Computed values

* orthorhombic Sr₂OF₂ [Cmmm, orthorhombic]: DFT (r2SCAN) calculated smallest direct gap 3.536 eV
* Ge3Hf3N8 [P-6]: DFT (PBEsol) mean electron effective mass 0.33 m_e
* Fe3CoPt3Ni5 [Pmm2], +2% biaxial strain in the (001) plane: DFT (PBEsol) calculated band gap 0.00 eV
* monoclinic ordered Ga₀.₅Al₀.₅P [Cm, monoclinic], uniaxial strain ∥ [010]: +2.4%: DFT (r2SCAN) lattice constant a 14.27 Å, lattice constant b 3.946 Å, lattice constant c 9.153 Å, density 3.192 g/cm³, mean distance to the nearest neighbour 2.364 Å, shortest distance from Al to its first shell of neighbours 2.360 Å
* delta-MoN [P63mc], -0.5% biaxial strain in the (0001) plane: PET-OMAD-S (machine-learned potential) volume 9.8 Å³/atom; vs lab value: unstrained MoN (P63mc): volume 10.01 Å³/atom (diffraction)
* NbSiC2 [P3m1], P3m1 order with 38% unlike pairs: optB88-vdW density of states within about 0.4 eV of the Fermi level 0.404 states/eV per atom
* Pt2Mo-type VNi₂: DFT (PBE) volume 11.4 Å³/atom; vs lab value: volume 11.57 Å³/atom (diffraction)
* B1 silicon carbide: DFT (PBEsol) (remark: without LO-TO splitting) highest zone-center phonon frequency 422 cm-1; vs lab value: SiC (3-layer polytype, F-43m): highest zone-centre phonon 795 cm⁻¹ (Raman)
* hexagonal ordered W₀.₅Mo₀.₅S₂ [P6̄m2, hexagonal], ε_biax = +1.2% in the (0001) plane: MACE-MPA-0+D3(BJ) (machine-learned potential) volume 18.2 Å³/atom
* trigonal ScIn₄GaN₆ [P3m1, trigonal], +1.5% equibiaxial strain in (0001), other strain components zero: DFT (LDA) energy relative to the unstrained cell 6.536 meV/atom, mean in-plane stress, positive in tension 5.022 GPa
* cubic LiAu₃ [Pm3̄m, cubic]: DFT (LDA) mean Fermi velocity 8.096 10⁵ m/s
* trigonal ordered ZrGe₀.₇₅Sn₀.₂₅ [P3m1, trigonal], ε_biax = -1.2% in the (0001) plane: DFT (PBEsol) density of states within about 0.2 eV of the Fermi level 0.612 states/eV per atom, energy relative to the unstrained cell 1.412 meV/atom, mean in-plane stress, positive in tension -0.928 GPa
* wurtzite zinc(II) oxide, ε_biax = -1.5% in the (0001) plane: PBE+D3(BJ) energy relative to the unstrained cell 3.895 meV/atom, mean in-plane stress, positive in tension -3.218 GPa
* trigonal TiScO₃ [P3m1, trigonal], at p = 5 GPa: DFT (PBE) net magnetic moment 0.20 μB/atom
* cubic Ba₂SnPbO₆ [Fm3̄m, cubic]: PBE0 calculated band gap 1.45 eV
* orthorhombic HgZn₄Se₄Te [Imm2, orthorhombic], ε_biax = -1.2% in the (001) plane: DFT (r2SCAN) hole mass (harmonic mean over directions) 0.212 m_e
* Mg3Zn3S5Te [P3m1]: PET-OMAD-S (machine-learned potential) (remark: without LO-TO splitting) highest zone-center phonon frequency 386 cm-1
* Ti2AgIn [P4mm]: DFT (PBE) (remark: doubtful: it includes the strain energy of another functional's geometry) formation energy 0.04 eV/atom
* hexagonal NbTa₂MoS₈ [P6̄m2, hexagonal]: DFT (LDA) (remark: doubtful: it includes the strain energy of another functional's geometry) formation energy -1.19 eV/atom
* orthorhombic Sb₂CO₅ [Imm2, orthorhombic], at p = 4.5 GPa: PBE+D3(BJ) (remark: doubtful) hole mass (harmonic mean over directions) 1.303 m_e
* orthorhombic CoFe [Cmmm, orthorhombic]: AM05 density of states within about 0.2 eV of the Fermi level 0.961 states/eV per atom, mean Fermi velocity 3.316 10⁵ m/s, spin polarisation near the Fermi level -67.22 %, largest spin moment on one atom 2.554 μB; vs lab value: CoFe (Pm-3m): ordered moment 2.9 μB (for Fe)
* orthorhombic PbZnSSe [Pmm2, orthorhombic]: DFT (PBEsol) formation energy -0.42 eV/atom
* cubic FeNi₂O₄ [Fd3̄m, cubic]: DFT (PBE) (remark: doubtful) volume 9.6 Å³/atom
* rocksalt mercuric telluride: DFT (PBEsol) density of states within about 0.2 eV of the Fermi level 0.569 states/eV per atom, mean Fermi velocity 8.646 10⁵ m/s, shear modulus (Hill average) 19.73 GPa, Young's modulus (Hill average) 53.30 GPa, energy relative to the wurtzite structure 74.82 meV/atom, Poisson's ratio (Hill average) 0.351; vs lab value: HgTe (F-43m): shear modulus 14.7 GPa, Young's modulus 39.4 GPa (290 K, Hill average from single-crystal stiffnesses), Poisson's ratio 0.344 (isotropic average of measured elastic constants)